Simulation summary

| Formula | Space group | Method | Computed bandgap energy [eV] | experimental value |
|---|---|---|---|---|
| Hg$_{11}$Cd$_{12}$FeO$_{24}$ | C2/m, #12 | r²SCANh | 1.37 | - |
| InGeSe$_{3}$ | R$\bar{3}$, #148 | vdW-DF3-opt2 | 0.41 | - |
| CdAsP | I2$_{1}$2$_{1}$2$_{1}$, #24 | an optimally tuned hybrid with spin-orbit coupling | 1.19 | - |
| HgCd$_{2}$Te$_{2}$Se | Cmc2$_{1}$, #36 | HSE06 | 1.01 | - |
| Co8N | Fm-3m | r2SCAN | 0.00 | - |
| 1T-zirconium(IV) selenide | P$\bar{3}$m1, #164 | HSE06 | 1.05 | band gap 1.2 eV |
| YTa(PO4)2(SO4) | Cc | HSE06 | 4.80 | - |
| CuTaO3 | C2/m | an optimally tuned hybrid with spin-orbit coupling | 3.84 | CuTaO3 (R-3c): band gap 2.23 eV (powder, diffuse reflectance) |
| Ag$_{2}$AuBr$_{6}$ | P2$_{1}$/c, #14 | HSE06 | 0.00 | - |
| AgCo$_{7}$Ge$_{8}$Te$_{8}$ | P1, #1 | HSE06 | 0.00 | - |
| BaPb$_{7}$Zr$_{4}$Ti$_{4}$O$_{24}$ | Fmm2, #42 | r²SCANh | 3.32 | - |
| Ac$_{2}$Ge$_{2}$Te | R$\bar{3}$m, #166 | r²SCAN+rVV10 | 0.00 | - |
| Ba$_{4}$MgSi$_{2}$N$_{6}$ | Fddd, #70 | HSE06 | 2.57 | - |
| Ag$_{16}$Cd$_{7}$VSi$_{8}$O$_{32}$ | P1, #1 | HSE06 | 0.00 | - |
| zirconium molybdenum phosphate | Pbcn, #60 | DD-r²SCANH with spin-orbit coupling | 6.57 | - |
| ScSn$_{2}$ | I4$_{1}$/amd, #141 | r2SCAN | 0.00 | - |